{"formula": "monoclinic TlBa₂(OH)₇", "sg": "C2/c", "xc": "DFT (r2SCAN)", "splitting of the top two valence bands [eV]": 0.00}
{"formula": "trigonal KCaPrCl₆", "sg": "P-31c", "xc": "r2SCAN+rVV10", "average QTAIM charge of K [e]": 0.88, "average QTAIM charge of Ca [e]": 1.60, "average QTAIM charge of Pr [e]": 2.18, "average QTAIM charge of Cl [e]": -0.78}
{"formula": "tetragonal Fe₄Ir₂GaSi", "sg": "P-4m2", "xc": "DFT (r2SCAN)", "average QTAIM charge of Fe [e]": 0.40, "average QTAIM charge of Ir [e]": -1.38, "average QTAIM charge of Ga [e]": 0.47, "average QTAIM charge of Si [e]": 0.71}
{"formula": "NiPdAu2", "sg": "P4/mmm", "xc": "DFT (r2SCAN)", "plasma frequency ω_p [eV]": 3.89, "RMS Fermi velocity [×10⁵ m/s]": 3.66, "interconnect figure of merit ρλ [×10⁻¹⁶ Ω m²]": 13.7, "min. plasma freq. [eV]": 3.18, "largest principal value of ω_p [eV]": 4.20, "resistivity–mean free path product along the best axis [×10⁻¹⁶ Ω m²]": 11.6}
{"formula": "tetragonal CaHfTiIr₂", "sg": "I-4m2", "xc": "DFT (r2SCAN)", "Ca 3d PDOS at E_F (states/eV/Ca atom)": 0.35, "Hf 5d PDOS at E_F (states/eV/Hf atom)": 0.86, "Ti 3d PDOS at E_F (states/eV/Ti atom)": 1.36, "Ir 5d PDOS at E_F (states/eV/Ir atom)": 0.20}
{"formula": "CsAuI2", "sg": "C2/m", "xc": "hybrid DFT (HSE06)", "theoretical minimum vertical gap between the valence and conduction bands [eV]": 4.15, "bandgap calculated with spin–orbit coupling (SOC) [eV]": 3.66, "theoretical min. direct gap (incl. SOC) [eV]": 3.95}
{"formula": "triclinic C₃₀H₂₄MnN₄O₈", "sg": "P-1", "xc": "r2SCAN+rVV10", "electron effective mass along a direction 5° from [011] [m₀]": 2.1, "electron effective mass along a direction 6° from [01−1] [m₀]": 21}
{"formula": "monoclinic Na₂MgHfTe₄", "sg": "P2/m", "xc": "r2SCAN+rVV10", "average QTAIM charge of Na [e]": 0.85, "average QTAIM charge of Mg [e]": 1.65, "average QTAIM charge of Hf [e]": 1.91, "average QTAIM charge of Te [e]": -1.31}
{"formula": "Tl3NdDy2Te6", "sg": "C2/m", "xc": "r2SCAN+rVV10", "splitting of the top two valence bands [eV]": 0.90}
{"formula": "MgTe", "sg": "P4/m", "experimental value": "MgTe (P63mc): volume = 33.00 Å³/atom (diffraction)", "xc": "r2SCAN+rVV10", "average volume per atom [Å^3/atom]": 43}
{"formula": "triclinic Na₂Ba₂UO₂S₄", "sg": "P-1", "xc": "r2SCAN + spin-orbit coupling", "SOC-induced valence-band spin splitting [meV]": 0.00, "spin-splitting coefficient α_VB [eV Å]": 0.00, "spin-orbit-induced spin splitting in the conduction band [meV]": 0.00, "coefficient α of the linear-in-k spin splitting in the conduction band [eV Å]": 0.00}
{"formula": "tetragonal MnRhTaO₆", "sg": "P4₂nm", "xc": "hybrid DFT (HSE06)", "theoretical electronic band gap [eV]": 2.1}